Calculated properties

AgCuI₂ (R3̄m) by PBEsol -> average volume per atom 24 A^3/atom
ordered GaP₀.₂Sb₀.₈ (R3m) by PBE -> ρ_calc 5.118 g/cm^3, mean distance to the closest neighbouring atom 2.593 Å, lattice parameter along the a axis 4.302 Å, cell parameter along the c axis 52.63 Å, mean Ga-site bond distance (CN = 4) 2.635 Å
infinite-layer CaCoO₂ (P4/mmm), under uniaxial strain of -1% in the [100] direction by PBEsol -> average volume per atom 11 A^3/atom
rhombohedral WS₂, biaxially strained by -2.25% in the (0001) plane, cell otherwise fixed by GW (G0W0 from PBE) -> computed direct band gap 2.755 eV; vs measured: unstrained WS2 (3R, R3m): smallest direct gap = 2.06 eV (77 K, A exciton transition energy, exciton binding not added)
ZnSe₂O₅ (C2/c) by mBJ -> computed direct band gap 4.173 eV
InB₃N₄ (Pmm2) by r2SCAN -> DOS near E_F (about ±0.2 eV) 0.083 states/eV per atom
Ruddlesden–Popper Sr₃V₂O₇ (I4/mmm), under uniaxial strain of +2% in the [001] direction by PBE -> computed VBM–CBM gap 0.0 eV
FeBC (P63mc), +1% biaxial strain in the (11-20) plane by PBEsol -> net spin moment 0.9 Bohr magnetons per atom
AlGa₂PAs₂ (Imm2) by PBEsol -> bulk modulus B_0 76 GPa
Hg₃S₂Te (C2), (100) biaxial strain, ε = +3.6% by PBE+D3(BJ) -> lattice parameter along the a axis 7.439 Å, lattice parameter b 4.367 Å, cell parameter along the c axis 10.04 Å, ρ_calc 8.084 g/cm^3, mean distance to the closest neighbouring atom 2.456 Å, shortest bond length from Hg to its first coordination sphere 2.384 Å
HfTaC2 (P4/mmm) by PBE -> ρ_calc 13.42 g/cm^3, mean distance to the closest neighbouring atom 2.277 Å, lattice parameter along the a axis 3.228 Å, cell parameter along the c axis 4.553 Å, mean Hf-site bond distance (CN = 6) 2.280 Å; vs measured: Ta0.5Hf0.5C (alloy, rock salt, Fm-3m): density = 13.6 g/cm³ (X-ray diffraction)
ordered Ni₂Ge₀.₅Si₀.₅ (Pmc2₁) by r2SCAN -> DOS near E_F (about ±0.4 eV) 0.413 states/eV per atom
TaWTi2N4 (P3m1) by PBEsol -> DOS near E_F (about ±0.4 eV) 0.401 states/eV per atom
Cu₂InGaO₄ (P2/m), under uniaxial strain of -1% in the [100] direction by LDA -> computed VBM–CBM gap 0.8 eV
MoReTe4 (P-6m2), at 2 GPa by r²SCAN+rVV10 -> DOS near E_F (about ±0.2 eV) 0.317 states/eV per atom, spin polarisation near the Fermi level 82.15 %, largest atomic spin magnetic moment 1.036 μB
In₄GaN₃As₂ (R3m) by PBE -> lattice parameter along the a axis 3.777 Å, cell parameter along the c axis 48.26 Å, ρ_calc 6.023 g/cm^3, mean distance to the closest neighbouring atom 2.257 Å, shortest bond length from In to its first coordination sphere 2.159 Å, distance from indium to the furthest atom in its first coordination sphere 2.616 Å
Ag₅CuIn₂ (Pmm2) by MACE-MPA-0 (machine-learned potential) -> Voigt–Reuss–Hill shear modulus 21.95 GPa, VRH-averaged elastic modulus E 60.10 GPa, Hill-averaged Poisson ratio 0.369, longitudinal wave velocity of the polycrystalline aggregate 3.338 km s⁻¹, polycrystalline transverse sound velocity 1.521 km s⁻¹, Debye temperature from elastic wave velocities 194.0 K
chalcopyrite AgAlSe2 (I-42d), +3% biaxial strain in the (110) plane, other dimensions held by PBE+D3(BJ) -> computed direct band gap 1.064 eV; vs measured: unstrained AgAlSe2 (I-42d): band gap = 2.55 eV
Pb₂TiReO₆ (Fm3̄m) by MACE-MPA-0 (machine-learned potential) -> Voigt–Reuss–Hill shear modulus 52.70 GPa, VRH-averaged elastic modulus E 143.1 GPa, elastic constant C11 258.1 GPa, elastic constant C12 122.0 GPa, elastic constant C44 44.38 GPa, Hill-averaged Poisson ratio 0.357
Ti₄Ru₅Ni (P4/mmm), (110) biaxial strain, ε = -1.5% by PBEsol -> average volume per atom 13 A^3/atom
WZ AlAs, ε = -3.6% along [112̄0], all other strain components zero by PBEsol -> lowest Γ-point phonon frequency excluding acoustic modes (imaginary reported as negative) 61.77 cm^-1, mean electronic dielectric constant ε_∞ 9.433; vs measured: unstrained AlAs (F-43m): electronic permittivity = 8.16 (300 K)
GeNbCSn (P3m1) by PBE -> DOS near E_F (about ±0.2 eV) 0.667 states/eV per atom, average band velocity magnitude at E_F 3.764 10⁵ m/s
beta′-CuZn by PBEsol -> Hill-averaged Poisson ratio 0.370; vs measured: Poisson's ratio = 0.356 (298 K, adiabatic, Hill average of single-crystal elastic constants, ultrasonic)
ordered Sc₀.₅In₀.₅N (P4/mmm) by PBEsol (remark: doubtful) -> mean electronic dielectric constant ε_∞ 10.88, n_avg (long-wavelength limit, mean over directions) 3.298